First-principles data

Fr2TaOCl5 (I4mm), (100) surface, 14.2 Å film by HSE06 -> γ_surf 0.07 J/m^2
KIn2ClBr2 (I4/mmm), (110) face, 12.9 Å film by r²SCAN -> γ_surf 0.03 J/m^2
MnCrAl2B2 (C2/m) by TM (remark: doubtful: it includes the strain energy of another functional's geometry) -> formation energy referenced to the Cmmm phases of MnAlB and CrAlB 0.913 meV per atom
Mg3Zn18S9P2Te10 (Cm), far pair by r²SCAN -> a 18.12 angstrom, b-axis length 11.91 angstrom, c 10.12 angstrom, d_min(P–P) 6.975 angstrom
PtAg3 (I4/mmm) by PBEsol -> mean density of states in a window of roughly ±0.4 eV centred on E_F 0.291 states/eV per atom
Hf6AlN (R-3), (11-20) face, 8.3 Å film by r²SCAN -> workfunction 3.69 eV
barium thioaluminate (BaAl2S4) (P4/nbm) by SevenNet-l3i5+D3(BJ) (machine-learned potential) -> mean atomic volume 25.1 A^3/atom
cadmium oxide (CdO), film with its surfaces parallel to the (10-10) planes, about 13 Å thick by optB86b-vdW -> calculated minimum direct band gap 0.248 eV
ordered Hf0.75Ti0.25P, film with its surfaces parallel to the (11-20) planes, about 7 Å thick by PBEsol+DMFT -> largest screened d-shell local moment in the paramagnetic phase 0.259 Bohr magnetons, instantaneous d-shell moment (maximum over sites) 1.622 Bohr magnetons, ratio of the quasiparticle effective mass to the band mass 1.095
Nb2CoSi2 (C2/m), (100) face, 8.4 Å film by HSE06 -> mean density of states in a window of roughly ±0.2 eV centred on E_F 0.348 states/eV per atom
fluorite-type AuIn2, tungsten replacing gold, 1 in 8 by r2SCAN+SOC -> ΔE_sub 3.40 eV
Nb2Ru2Au (P4/mbm), Pt substituting for Au, 1 in 6 by r2SCAN+rVV10 -> mean density of states in a window of roughly ±0.4 eV centred on E_F 0.581 states/eV per atom
In2Ga2S3Te3, Se substituting for S (site 1 of 3) in a sheet, 1 in 6 by r²SCAN -> a 3.953 angstrom, b-axis length 6.695 angstrom, thickness d from the bottommost to the topmost atom 8.156 angstrom, average of the 3 shortest interatomic distances from the doping site 2.506 angstrom, areal strain based on area per atom 0.782 %
Hf3ZrS7Te (Pm), neutral zirconium antisite on the hafnium site (next to 4 S), 24-atom cell by rVV10 -> mean density of states in a window of roughly ±0.4 eV centred on E_F 0.160 states/eV per atom
RbKAuBr4 (Pmmm) by PBEsol -> bulk elastic modulus 12 GPa
ordered Sn0.8Ge0.2Te (I4), (100) face, 14.7 Å film by HSE06 -> average nearest-neighbor distance 2.901 angstrom, slab thickness d between the centres of the outermost atoms 13.86 angstrom, minimum interatomic distance 2.687 angstrom
ordered Cd0.25Zn0.75S (R3m), (11-20) face, 5.8 Å film by HISS -> calculated minimum direct band gap 3.839 eV; vs measured: Cd0.25Zn0.75S (alloy, P63mc): band gap 3.2 eV (film, optical absorption)
Zr3Ti3FeSe2 (P31m) by PBEsol -> mean density of states in a window of roughly ±0.4 eV centred on E_F 0.805 states/eV per atom
NbNiTe5 (Cmcm), 2D sheet, 2 layers by r²SCAN -> workfunction 4.86 eV
Ba2CdB2O6, film with its surfaces parallel to the (100) planes, about 8 Å thick, with Sr for the outermost Ba by r²SCAN -> calculated electronic band gap 3.20 eV
Ba2Zn2SiSn (P-6m2), (11-20) surface, 6.7 Å film by PBEsol -> workfunction 3.37 eV
Ca2RuZn3 (R-3m), neutral calcium antisite on the ruthenium site, 24-atom cell, from the pure elements by r²SCAN -> ΔE_f 1.99 eV
HgZn3STe3 (Amm2), neutral zinc antisite on the mercury site, 32-atom cell, from the pure elements by HSE06 -> ΔE_f -0.83 eV
ScZrN (P3m1), carbon replacing nitrogen, 1 in 9 by LDA (remark: doubtful: it includes the strain energy of another functional's geometry) -> ΔE_sub 2.92 eV